DFT results

Formula	Symmetry	System	Method	Remark	Result	observed
NiCs3O3	#2	temperature: 300	r²SCAN+U	without scattering by spins	maximum directional κ_L at 300 K from the r2SCAN+U phonon Boltzmann transport equation 0.61 W/m·K; directionally averaged isotopically pure lattice thermal conductivity κ_lat at 300 K from the Boltzmann transport equation with r²SCAN+U 0.52 W/m·K; lattice thermal conductivity along the a axis at 300 K from the Boltzmann transport equation with r2SCAN+U 0.48 W/m·K; lattice thermal conductivity along the b axis at 300 K (BTE, r2SCAN+U) 0.60 W/m·K; phonon thermal conductivity in the c direction at 300 K from the BTE with r2SCAN+U force constants 0.53 W/m·K	-
Ca3WO6 (tricalcium tungstate)	#7	temperature: 300	r²SCAN+U	-	maximum directional κ_L at 300 K from the r2SCAN+U phonon Boltzmann transport equation 2.60 W/m·K; directionally averaged isotopically pure lattice thermal conductivity κ_lat at 300 K from the Boltzmann transport equation with r²SCAN+U 2.28 W/m·K; four-phonon contribution to the total scattering rate of heat-carrying phonons at 300 K (BTE, r2SCAN+U) 7.0 %; phonon mean free path at 50% cumulative lattice thermal conductivity at 300 K (BTE, r2SCAN+U) 22.1 nm; lattice thermal conductivity along the a axis at 300 K from the Boltzmann transport equation with r2SCAN+U 2.59 W/m·K; lattice thermal conductivity along the b axis at 300 K (BTE, r2SCAN+U) 2.07 W/m·K	-
HfNiO3	#161	temperature: 300	r²SCAN+U	without scattering by spins	maximum directional κ_L at 300 K from the r2SCAN+U phonon Boltzmann transport equation 15.62 W/m·K; directionally averaged isotopically pure lattice thermal conductivity κ_lat at 300 K from the Boltzmann transport equation with r²SCAN+U 13.71 W/m·K; lattice thermal conductivity along the a axis at 300 K from the Boltzmann transport equation with r2SCAN+U 12.60 W/m·K; lattice thermal conductivity along the b axis at 300 K (BTE, r2SCAN+U) 12.60 W/m·K; phonon thermal conductivity in the c direction at 300 K from the BTE with r2SCAN+U force constants 15.62 W/m·K	-
CuBeCoO3	R3m	temperature: 300	r²SCAN+U	-	maximum directional κ_L at 300 K from the r2SCAN+U phonon Boltzmann transport equation 115.15 W/m·K; directionally averaged isotopically pure lattice thermal conductivity κ_lat at 300 K from the Boltzmann transport equation with r²SCAN+U 103.40 W/m·K; four-phonon contribution to the total scattering rate of heat-carrying phonons at 300 K (BTE, r2SCAN+U) 10.1 %; phonon mean free path at 50% cumulative lattice thermal conductivity at 300 K (BTE, r2SCAN+U) 104.8 nm; lattice thermal conductivity along the a axis at 300 K from the Boltzmann transport equation with r2SCAN+U 115.15 W/m·K; lattice thermal conductivity along the b axis at 300 K (BTE, r2SCAN+U) 115.15 W/m·K	-
WRh2O6	#162	temperature: 300	r²SCAN+U	-	maximum directional κ_L at 300 K from the r2SCAN+U phonon Boltzmann transport equation 32.94 W/m·K; directionally averaged isotopically pure lattice thermal conductivity κ_lat at 300 K from the Boltzmann transport equation with r²SCAN+U 31.49 W/m·K; four-phonon contribution to the total scattering rate of heat-carrying phonons at 300 K (BTE, r2SCAN+U) 2.0 %; phonon mean free path at 50% cumulative lattice thermal conductivity at 300 K (BTE, r2SCAN+U) 89.0 nm; lattice thermal conductivity along the a axis at 300 K from the Boltzmann transport equation with r2SCAN+U 32.94 W/m·K; lattice thermal conductivity along the b axis at 300 K (BTE, r2SCAN+U) 32.94 W/m·K	-
Cu10SrO6	#52	temperature: 300	r²SCAN+U	-	maximum directional κ_L at 300 K from the r2SCAN+U phonon Boltzmann transport equation 1.46 W/m·K; directionally averaged isotopically pure lattice thermal conductivity κ_lat at 300 K from the Boltzmann transport equation with r²SCAN+U 1.20 W/m·K; four-phonon contribution to the total scattering rate of heat-carrying phonons at 300 K (BTE, r2SCAN+U) 16.3 %; phonon mean free path at 50% cumulative lattice thermal conductivity at 300 K (BTE, r2SCAN+U) 11.6 nm; lattice thermal conductivity along the a axis at 300 K from the Boltzmann transport equation with r2SCAN+U 0.96 W/m·K; lattice thermal conductivity along the b axis at 300 K (BTE, r2SCAN+U) 1.46 W/m·K	-
bunsenite (nickel(II) oxide)	-	temperature: 300	r²SCAN+U	without scattering by spins	maximum directional κ_L at 300 K from the r2SCAN+U phonon Boltzmann transport equation 42.05 W/m·K; directionally averaged isotopically pure lattice thermal conductivity κ_lat at 300 K from the Boltzmann transport equation with r²SCAN+U 43.74 W/m·K; lattice thermal conductivity along the a axis at 300 K from the Boltzmann transport equation with r2SCAN+U 42.05 W/m·K; lattice thermal conductivity along the b axis at 300 K (BTE, r2SCAN+U) 42.05 W/m·K; phonon thermal conductivity in the c direction at 300 K from the BTE with r2SCAN+U force constants 42.05 W/m·K	thermal conductivity 0.4 W/(cm K) (273 K), thermal conductivity 30 W/(m K) (300 K)
spinel nickel germanate	-	temperature: 300	r²SCAN+U+rVV10	without scattering by spins	maximum directional κ_L at 300 K from the r2SCAN+U phonon Boltzmann transport equation 38.58 W/m·K; directionally averaged isotopically pure lattice thermal conductivity κ_lat at 300 K from the Boltzmann transport equation with r²SCAN+U 40.03 W/m·K; lattice thermal conductivity along the a axis at 300 K from the Boltzmann transport equation with r2SCAN+U 38.58 W/m·K; lattice thermal conductivity along the b axis at 300 K (BTE, r2SCAN+U) 38.58 W/m·K; phonon thermal conductivity in the c direction at 300 K from the BTE with r2SCAN+U force constants 38.58 W/m·K	-
V2Si2O7	#162	temperature: 300	r²SCAN+U	without scattering by spins	maximum directional κ_L at 300 K from the r2SCAN+U phonon Boltzmann transport equation 35.17 W/m·K; directionally averaged isotopically pure lattice thermal conductivity κ_lat at 300 K from the Boltzmann transport equation with r²SCAN+U 31.06 W/m·K; lattice thermal conductivity along the a axis at 300 K from the Boltzmann transport equation with r2SCAN+U 35.17 W/m·K; lattice thermal conductivity along the b axis at 300 K (BTE, r2SCAN+U) 35.17 W/m·K; phonon thermal conductivity in the c direction at 300 K from the BTE with r2SCAN+U force constants 22.60 W/m·K	-
CsKTi4V6O24	R-3	temperature: 300	r²SCAN+U	-	maximum directional κ_L at 300 K from the r2SCAN+U phonon Boltzmann transport equation 1.36 W/m·K; directionally averaged isotopically pure lattice thermal conductivity κ_lat at 300 K from the Boltzmann transport equation with r²SCAN+U 1.34 W/m·K; four-phonon contribution to the total scattering rate of heat-carrying phonons at 300 K (BTE, r2SCAN+U) 23.3 %; phonon mean free path at 50% cumulative lattice thermal conductivity at 300 K (BTE, r2SCAN+U) 1.4 nm; lattice thermal conductivity along the a axis at 300 K from the Boltzmann transport equation with r2SCAN+U 1.36 W/m·K; lattice thermal conductivity along the b axis at 300 K (BTE, r2SCAN+U) 1.36 W/m·K	-
MoO3 (molybdenum(VI) oxide)	#161	temperature: 300	r²SCAN+U	-	maximum directional κ_L at 300 K from the r2SCAN+U phonon Boltzmann transport equation 5.64 W/m·K; directionally averaged isotopically pure lattice thermal conductivity κ_lat at 300 K from the Boltzmann transport equation with r²SCAN+U 5.69 W/m·K; four-phonon contribution to the total scattering rate of heat-carrying phonons at 300 K (BTE, r2SCAN+U) 9.0 %; phonon mean free path at 50% cumulative lattice thermal conductivity at 300 K (BTE, r2SCAN+U) 10.7 nm; lattice thermal conductivity along the a axis at 300 K from the Boltzmann transport equation with r2SCAN+U 5.64 W/m·K; lattice thermal conductivity along the b axis at 300 K (BTE, r2SCAN+U) 5.64 W/m·K	-
AlGaNiO4	#74	temperature: 300	r²SCAN+U+rVV10	without scattering by spins	maximum directional κ_L at 300 K from the r2SCAN+U phonon Boltzmann transport equation 42.48 W/m·K; directionally averaged isotopically pure lattice thermal conductivity κ_lat at 300 K from the Boltzmann transport equation with r²SCAN+U 42.60 W/m·K; lattice thermal conductivity along the a axis at 300 K from the Boltzmann transport equation with r2SCAN+U 42.48 W/m·K; lattice thermal conductivity along the b axis at 300 K (BTE, r2SCAN+U) 40.25 W/m·K; phonon thermal conductivity in the c direction at 300 K from the BTE with r2SCAN+U force constants 42.21 W/m·K	-
NiMnB2O6	#148	temperature: 300	r²SCAN+U	without scattering by spins	maximum directional κ_L at 300 K from the r2SCAN+U phonon Boltzmann transport equation 27.08 W/m·K; directionally averaged isotopically pure lattice thermal conductivity κ_lat at 300 K from the Boltzmann transport equation with r²SCAN+U 25.03 W/m·K; lattice thermal conductivity along the a axis at 300 K from the Boltzmann transport equation with r2SCAN+U 27.08 W/m·K; lattice thermal conductivity along the b axis at 300 K (BTE, r2SCAN+U) 27.08 W/m·K; phonon thermal conductivity in the c direction at 300 K from the BTE with r2SCAN+U force constants 19.22 W/m·K	-
NiMg4O5	#166	temperature: 300	r²SCAN+U	without scattering by spins	maximum directional κ_L at 300 K from the r2SCAN+U phonon Boltzmann transport equation 28.33 W/m·K; directionally averaged isotopically pure lattice thermal conductivity κ_lat at 300 K from the Boltzmann transport equation with r²SCAN+U 26.07 W/m·K; lattice thermal conductivity along the a axis at 300 K from the Boltzmann transport equation with r2SCAN+U 28.33 W/m·K; lattice thermal conductivity along the b axis at 300 K (BTE, r2SCAN+U) 28.33 W/m·K; phonon thermal conductivity in the c direction at 300 K from the BTE with r2SCAN+U force constants 15.58 W/m·K	-
Ta3HfCu3O11	#9	temperature: 300	r²SCAN+U	-	maximum directional κ_L at 300 K from the r2SCAN+U phonon Boltzmann transport equation 1.77 W/m·K; directionally averaged isotopically pure lattice thermal conductivity κ_lat at 300 K from the Boltzmann transport equation with r²SCAN+U 1.54 W/m·K; four-phonon contribution to the total scattering rate of heat-carrying phonons at 300 K (BTE, r2SCAN+U) 21.3 %; phonon mean free path at 50% cumulative lattice thermal conductivity at 300 K (BTE, r2SCAN+U) 2.1 nm; lattice thermal conductivity along the a axis at 300 K from the Boltzmann transport equation with r2SCAN+U 1.31 W/m·K; lattice thermal conductivity along the b axis at 300 K (BTE, r2SCAN+U) 1.52 W/m·K	-
FeSbO4 (iron(III) antimonate)	#65	temperature: 300, grain: 20	r²SCAN+U	without scattering by spins	maximum directional κ_L at 300 K from the r2SCAN+U phonon Boltzmann transport equation 42.15 W/m·K; directionally averaged isotopically pure lattice thermal conductivity κ_lat at 300 K from the Boltzmann transport equation with r²SCAN+U 30.02 W/m·K; lattice thermal conductivity along the a axis at 300 K from the Boltzmann transport equation with r2SCAN+U 28.32 W/m·K; lattice thermal conductivity along the b axis at 300 K (BTE, r2SCAN+U) 18.93 W/m·K; phonon thermal conductivity in the c direction at 300 K from the BTE with r2SCAN+U force constants 42.15 W/m·K	-
scheelite-type PWO	#88	temperature: 300	r²SCAN+U	-	maximum directional κ_L at 300 K from the r2SCAN+U phonon Boltzmann transport equation 1.51 W/m·K; directionally averaged isotopically pure lattice thermal conductivity κ_lat at 300 K from the Boltzmann transport equation with r²SCAN+U 1.46 W/m·K; four-phonon contribution to the total scattering rate of heat-carrying phonons at 300 K (BTE, r2SCAN+U) 16.5 %; phonon mean free path at 50% cumulative lattice thermal conductivity at 300 K (BTE, r2SCAN+U) 3.8 nm; lattice thermal conductivity along the a axis at 300 K from the Boltzmann transport equation with r2SCAN+U 1.51 W/m·K; lattice thermal conductivity along the b axis at 300 K (BTE, r2SCAN+U) 1.51 W/m·K	-
MoGaO3	#194	temperature: 300	r²SCAN+U	without scattering by spins	maximum directional κ_L at 300 K from the r2SCAN+U phonon Boltzmann transport equation 54.89 W/m·K; directionally averaged isotopically pure lattice thermal conductivity κ_lat at 300 K from the Boltzmann transport equation with r²SCAN+U 53.70 W/m·K; lattice thermal conductivity along the a axis at 300 K from the Boltzmann transport equation with r2SCAN+U 54.89 W/m·K; lattice thermal conductivity along the b axis at 300 K (BTE, r2SCAN+U) 54.89 W/m·K; phonon thermal conductivity in the c direction at 300 K from the BTE with r2SCAN+U force constants 43.79 W/m·K	-
2H-cuprous aluminate	-	temperature: 300	r²SCAN+U	-	maximum directional κ_L at 300 K from the r2SCAN+U phonon Boltzmann transport equation 77.77 W/m·K; directionally averaged isotopically pure lattice thermal conductivity κ_lat at 300 K from the Boltzmann transport equation with r²SCAN+U 63.63 W/m·K; four-phonon contribution to the total scattering rate of heat-carrying phonons at 300 K (BTE, r2SCAN+U) 7.6 %; phonon mean free path at 50% cumulative lattice thermal conductivity at 300 K (BTE, r2SCAN+U) 70.1 nm; lattice thermal conductivity along the a axis at 300 K from the Boltzmann transport equation with r2SCAN+U 54.97 W/m·K; lattice thermal conductivity along the b axis at 300 K (BTE, r2SCAN+U) 54.97 W/m·K	CuAlO2 (delafossite, R-3m): thermal conductivity 3.5 W/(m K) (298 K)
CoNi2KO6	#63	temperature: 300	r²SCAN+U	-	maximum directional κ_L at 300 K from the r2SCAN+U phonon Boltzmann transport equation 57.42 W/m·K; directionally averaged isotopically pure lattice thermal conductivity κ_lat at 300 K from the Boltzmann transport equation with r²SCAN+U 38.99 W/m·K; four-phonon contribution to the total scattering rate of heat-carrying phonons at 300 K (BTE, r2SCAN+U) 9.5 %; phonon mean free path at 50% cumulative lattice thermal conductivity at 300 K (BTE, r2SCAN+U) 42.5 nm; lattice thermal conductivity along the a axis at 300 K from the Boltzmann transport equation with r2SCAN+U 50.18 W/m·K; lattice thermal conductivity along the b axis at 300 K (BTE, r2SCAN+U) 57.42 W/m·K	-
Cu2BeO4	I41/amd	temperature: 300	r²SCAN+U	-	maximum directional κ_L at 300 K from the r2SCAN+U phonon Boltzmann transport equation 52.87 W/m·K; directionally averaged isotopically pure lattice thermal conductivity κ_lat at 300 K from the Boltzmann transport equation with r²SCAN+U 39.73 W/m·K; four-phonon contribution to the total scattering rate of heat-carrying phonons at 300 K (BTE, r2SCAN+U) 5.0 %; phonon mean free path at 50% cumulative lattice thermal conductivity at 300 K (BTE, r2SCAN+U) 78.1 nm; lattice thermal conductivity along the a axis at 300 K from the Boltzmann transport equation with r2SCAN+U 52.87 W/m·K; lattice thermal conductivity along the b axis at 300 K (BTE, r2SCAN+U) 52.87 W/m·K	-
V2ThCaO8	#82	temperature: 300	r²SCAN+U	-	maximum directional κ_L at 300 K from the r2SCAN+U phonon Boltzmann transport equation 2.44 W/m·K; directionally averaged isotopically pure lattice thermal conductivity κ_lat at 300 K from the Boltzmann transport equation with r²SCAN+U 2.32 W/m·K; phonon mean free path at 50% cumulative lattice thermal conductivity at 300 K (BTE, r2SCAN+U) 36.3 nm; lattice thermal conductivity along the a axis at 300 K from the Boltzmann transport equation with r2SCAN+U 2.44 W/m·K; lattice thermal conductivity along the b axis at 300 K (BTE, r2SCAN+U) 2.44 W/m·K; phonon thermal conductivity in the c direction at 300 K from the BTE with r2SCAN+U force constants 2.09 W/m·K	-
Fe2KSbO6	#148	temperature: 300	r²SCAN+U	without scattering by spins	maximum directional κ_L at 300 K from the r2SCAN+U phonon Boltzmann transport equation 7.65 W/m·K; directionally averaged isotopically pure lattice thermal conductivity κ_lat at 300 K from the Boltzmann transport equation with r²SCAN+U 5.58 W/m·K; lattice thermal conductivity along the a axis at 300 K from the Boltzmann transport equation with r2SCAN+U 7.65 W/m·K; lattice thermal conductivity along the b axis at 300 K (BTE, r2SCAN+U) 7.65 W/m·K; phonon thermal conductivity in the c direction at 300 K from the BTE with r2SCAN+U force constants 1.39 W/m·K	-
CuZnVO4	R-3	temperature: 300	r²SCAN+U	-	maximum directional κ_L at 300 K from the r2SCAN+U phonon Boltzmann transport equation 0.94 W/m·K; directionally averaged isotopically pure lattice thermal conductivity κ_lat at 300 K from the Boltzmann transport equation with r²SCAN+U 0.88 W/m·K; four-phonon contribution to the total scattering rate of heat-carrying phonons at 300 K (BTE, r2SCAN+U) 22.3 %; phonon mean free path at 50% cumulative lattice thermal conductivity at 300 K (BTE, r2SCAN+U) 9.5 nm; lattice thermal conductivity along the a axis at 300 K from the Boltzmann transport equation with r2SCAN+U 0.84 W/m·K; lattice thermal conductivity along the b axis at 300 K (BTE, r2SCAN+U) 0.84 W/m·K	-
MgMnO3	R-3	temperature: 300	r²SCAN+U	without scattering by spins	maximum directional κ_L at 300 K from the r2SCAN+U phonon Boltzmann transport equation 24.32 W/m·K; directionally averaged isotopically pure lattice thermal conductivity κ_lat at 300 K from the Boltzmann transport equation with r²SCAN+U 22.59 W/m·K; lattice thermal conductivity along the a axis at 300 K from the Boltzmann transport equation with r2SCAN+U 24.32 W/m·K; lattice thermal conductivity along the b axis at 300 K (BTE, r2SCAN+U) 24.32 W/m·K; phonon thermal conductivity in the c direction at 300 K from the BTE with r2SCAN+U force constants 18.21 W/m·K	-
TiPtBa2O6	#225	temperature: 300	r²SCAN+U	-	maximum directional κ_L at 300 K from the r2SCAN+U phonon Boltzmann transport equation 7.34 W/m·K; directionally averaged isotopically pure lattice thermal conductivity κ_lat at 300 K from the Boltzmann transport equation with r²SCAN+U 7.38 W/m·K; four-phonon contribution to the total scattering rate of heat-carrying phonons at 300 K (BTE, r2SCAN+U) 4.3 %; phonon mean free path at 50% cumulative lattice thermal conductivity at 300 K (BTE, r2SCAN+U) 42.7 nm; lattice thermal conductivity along the a axis at 300 K from the Boltzmann transport equation with r2SCAN+U 7.34 W/m·K; lattice thermal conductivity along the b axis at 300 K (BTE, r2SCAN+U) 7.34 W/m·K	-
Mg2FeGaAl2O8	Imm2	temperature: 300	r²SCAN+U	without scattering by spins	maximum directional κ_L at 300 K from the r2SCAN+U phonon Boltzmann transport equation 35.82 W/m·K; directionally averaged isotopically pure lattice thermal conductivity κ_lat at 300 K from the Boltzmann transport equation with r²SCAN+U 34.44 W/m·K; lattice thermal conductivity along the a axis at 300 K from the Boltzmann transport equation with r2SCAN+U 32.88 W/m·K; lattice thermal conductivity along the b axis at 300 K (BTE, r2SCAN+U) 33.01 W/m·K; phonon thermal conductivity in the c direction at 300 K from the BTE with r2SCAN+U force constants 35.82 W/m·K	-
NiZnO2	#123	temperature: 300, grain: 20	r²SCAN+U	without scattering by spins	maximum directional κ_L at 300 K from the r2SCAN+U phonon Boltzmann transport equation 20.38 W/m·K; directionally averaged isotopically pure lattice thermal conductivity κ_lat at 300 K from the Boltzmann transport equation with r²SCAN+U 20.17 W/m·K; lattice thermal conductivity along the a axis at 300 K from the Boltzmann transport equation with r2SCAN+U 20.38 W/m·K; lattice thermal conductivity along the b axis at 300 K (BTE, r2SCAN+U) 20.38 W/m·K; phonon thermal conductivity in the c direction at 300 K from the BTE with r2SCAN+U force constants 18.64 W/m·K	-
TaCrTb2O7	#91	temperature: 300	r²SCAN+U	without scattering by spins	maximum directional κ_L at 300 K from the r2SCAN+U phonon Boltzmann transport equation 1.42 W/m·K; directionally averaged isotopically pure lattice thermal conductivity κ_lat at 300 K from the Boltzmann transport equation with r²SCAN+U 1.28 W/m·K; lattice thermal conductivity along the a axis at 300 K from the Boltzmann transport equation with r2SCAN+U 1.21 W/m·K; lattice thermal conductivity along the b axis at 300 K (BTE, r2SCAN+U) 1.21 W/m·K; phonon thermal conductivity in the c direction at 300 K from the BTE with r2SCAN+U force constants 1.42 W/m·K	-
CmVO4	P21/c	temperature: 300	r²SCAN+U	without scattering by spins	maximum directional κ_L at 300 K from the r2SCAN+U phonon Boltzmann transport equation 2.40 W/m·K; directionally averaged isotopically pure lattice thermal conductivity κ_lat at 300 K from the Boltzmann transport equation with r²SCAN+U 2.13 W/m·K; lattice thermal conductivity along the a axis at 300 K from the Boltzmann transport equation with r2SCAN+U 1.95 W/m·K; lattice thermal conductivity along the b axis at 300 K (BTE, r2SCAN+U) 2.04 W/m·K; phonon thermal conductivity in the c direction at 300 K from the BTE with r2SCAN+U force constants 2.40 W/m·K	-
V2CaO5	#59	temperature: 300	r²SCAN+U	without scattering by spins	maximum directional κ_L at 300 K from the r2SCAN+U phonon Boltzmann transport equation 8.22 W/m·K; directionally averaged isotopically pure lattice thermal conductivity κ_lat at 300 K from the Boltzmann transport equation with r²SCAN+U 6.38 W/m·K; lattice thermal conductivity along the a axis at 300 K from the Boltzmann transport equation with r2SCAN+U 6.55 W/m·K; lattice thermal conductivity along the b axis at 300 K (BTE, r2SCAN+U) 8.22 W/m·K; phonon thermal conductivity in the c direction at 300 K from the BTE with r2SCAN+U force constants 4.26 W/m·K	-
Ba3WO6	C2/c	temperature: 300	r²SCAN+U	-	maximum directional κ_L at 300 K from the r2SCAN+U phonon Boltzmann transport equation 0.85 W/m·K; directionally averaged isotopically pure lattice thermal conductivity κ_lat at 300 K from the Boltzmann transport equation with r²SCAN+U 0.77 W/m·K; four-phonon contribution to the total scattering rate of heat-carrying phonons at 300 K (BTE, r2SCAN+U) 16.6 %; phonon mean free path at 50% cumulative lattice thermal conductivity at 300 K (BTE, r2SCAN+U) 1.9 nm; lattice thermal conductivity along the a axis at 300 K from the Boltzmann transport equation with r2SCAN+U 0.85 W/m·K; lattice thermal conductivity along the b axis at 300 K (BTE, r2SCAN+U) 0.74 W/m·K	-